Computed values

Compound & Space group & Case & Theory & Remark & Result & observed \\
\hline
rhombohedral GaBSb$_2$ & R3m & - & r2SCAN & - & density of electronic states g(E) within roughly 0.4 eV on either side of the Fermi level 0.054 states/eV per atom & - \\
rhombohedral AuAlTe$_2$ (11-20) & R3m & 6.7 Å thick layer & PBEsol & - & E$_{vac}$ − E$_F$ 4.8 eV & - \\
AgCu$_2$Sn & - & (100)-oriented film, ca. 9 Å thick, in the ordered crystal's own setting & PBE & - & density of electronic states g(E) within roughly 0.2 eV on either side of the Fermi level 0.298 states/eV per atom & - \\
PbTe & Fm-3m & (110) surface, 4.5 Å film & LDA & - & EA 3.9 eV & PbTe (Fm-3m): electron affinity 4.6 eV (photoemission) \\
tetragonal ScAg$_2$ (1 0 0) & I4/mmm & 3.6 Å thick layer & PBE & - & density of electronic states g(E) within roughly 0.2 eV on either side of the Fermi level 1.124 states/eV per atom & - \\
tetragonal MoN & I4/mmm & - & PBEsol & - & enthalpy of formation -0.3 eV per atom & MoN (phase not stated): formation enthalpy -17 kcal/mol \\
trigonal NiPd & P-3m1 & - & LDA (VWN) & - & density of electronic states g(E) within roughly 0.4 eV on either side of the Fermi level 1.610 states/eV per atom; spin polarization near the Fermi level -46.29 %; largest local spin magnetic moment μ$_{spin}$ 0.749 μ_B & - \\
orthorhombic InGaAlSb$_3$ & Imm2 & - & HSE06@PBE & - & computed band-gap energy 0.9 eV & - \\
cubic CuAl$_3$ (1 1 1) & Pm-3m & 9.0 Å thick layer & PBEsol & - & surface energy 0.9 J m⁻² & - \\
trigonal AuCuSn$_2$ & P-3m1 & - & PBE & - & density of electronic states g(E) within roughly 0.2 eV on either side of the Fermi level 0.343 states/eV per atom; average band velocity magnitude at E$_F$ 11.22 10⁵ m/s & - \\
LiLaSnP2 & Pmmm & neutral P vacancy, 30-atom cell & r2SCAN & - & density of electronic states g(E) within roughly 0.4 eV on either side of the Fermi level 0.332 states/eV per atom & - \\
hexagonal TiMoN$_2$ (11-20) & P-6m2 & 7.2 Å thick layer & PBE & - & surface energy 2.6 J m⁻² & - \\
monoclinic Sc$_2$AlB$_5$N$_8$ & Cm & - & PBEsol & doubtful: the cell and its end members may not have kept one structure & alloy formation enthalpy from the Cm parent compounds Al$_3$B$_5$N$_8$ and Sc$_3$B$_5$N$_8$ 49.62 meV atom⁻¹ & - \\
monoclinic Sn$_2$GeSi (0 1 0) & Cm & 5.5 Å thick layer & revPBE & - & surface energy 0.2 J m⁻² & - \\
MgSnO2 & Pm & neutral Mg-on-Sn antisite (site 1 of 3), 24-atom cell, from the pure elements & r2SCAN+D3(BJ) & - & energy of formation -2.2 eV & - \\
orthorhombic Co$_2$NiSi$_6$ (1 0 0) & Immm & 5.7 Å thick layer & PBE & - & E$_{vac}$ − E$_F$ 4.9 eV & - \\
cubic Ba$_2$YTaO$_6$ (1 1 0) & Fm-3m & 6.0 Å thick layer & PBEsol & - & avg. NN distance r$_{NN}$ 2.105 Å; distance between the top and bottom atomic planes of the slab 5.091 Å; shortest interatomic contact 1.851 Å & - \\
Ge3Si & P-4m2 & (100) surface, 13.9 Å film, hydrogen-capped & HSE03 & - & EA 3.3 eV & - \\
monoclinic AlCu (1 0 0) & C2/m & 7.6 Å thick layer & r2SCAN & - & surface energy 1.4 J m⁻² & - \\
monoclinic Cd$_3$In$_2$SnO$_8$ & Cm & - & MACE-MPA-0 (machine-learned potential) & - & enthalpy of formation -1.5 eV per atom & - \\
orthorhombic GeSiO$_4$ (0 1 0) & Cmmm & 15.3 Å thick layer & r2SCAN & - & surface energy 1.3 J m⁻² & - \\
monoclinic ScSi$_2$NbTe$_8$ & Cm & neutral missing Si atom (VSi) (next to 1 Sc and 3 Te), calculated in a cell of 36 atoms & PBEsol & doubtful & total magnetic moment per cell 0.336 μ_B; largest local spin magnetic moment μ$_{spin}$ 0.047 μ_B & - \\
diamond-cubic Ge & - & - & PBE+D3(BJ) & doubtful & density of electronic states g(E) within roughly 0.2 eV on either side of the Fermi level 0.015 states/eV per atom & - \\
SnGe2Si3N8 & Pm & - & PBEsol & - & volume 12 Å^3/atom & - \\
trigonal BaSi2 & P-3m1 & (11-20) surface, 10.2 Å film & r2SCAN & - & E$_{vac}$ − E$_F$ 3.0 eV & - \\
HgZnTe2 & R3m & (11-20) surface, 6.8 Å film & revPBE & doubtful: it includes the strain energy of another functional's geometry & surface energy 0.1 J m⁻² & - \\
In$_2$Ga$_2$TeSe$_3$ & - & 2D sheet & r2SCAN & - & enthalpy of formation -0.6 eV per atom & - \\
monoclinic SnPtS$_2$Se$_2$ & C2/m & 2D sheet, 3-layer & PET-MAD-S 1.6+D3(BJ) (machine-learned potential) & - & energy of cleavage 0.4 J m⁻² & - \\
rhombohedral MgZnTe$_2$ (11-20) & R3m & 11.0 Å thick layer & r2SCAN & - & IP 5.7 eV & - \\
cubic KF & Fm-3m & - & PBEsol & - & computed band-gap energy 6.1 eV & band gap 10.7 eV (rocksalt) \\
SnGeSSe & R3m & (11-20) surface, 6.0 Å film & LDA & doubtful: it includes the strain energy of another functional's geometry & surface energy 0.5 J m⁻² & - \\
6H-Ba$_4$Ta$_2$O$_9$ & P6$_3$/m & neutral missing Ba atom (VBa) (site 3 of 3), 30-site supercell, all Δμ = 0 relative to the elemental phases & MACE-MPA-0 (machine-learned potential) & - & energy of formation 6.4 eV & - \\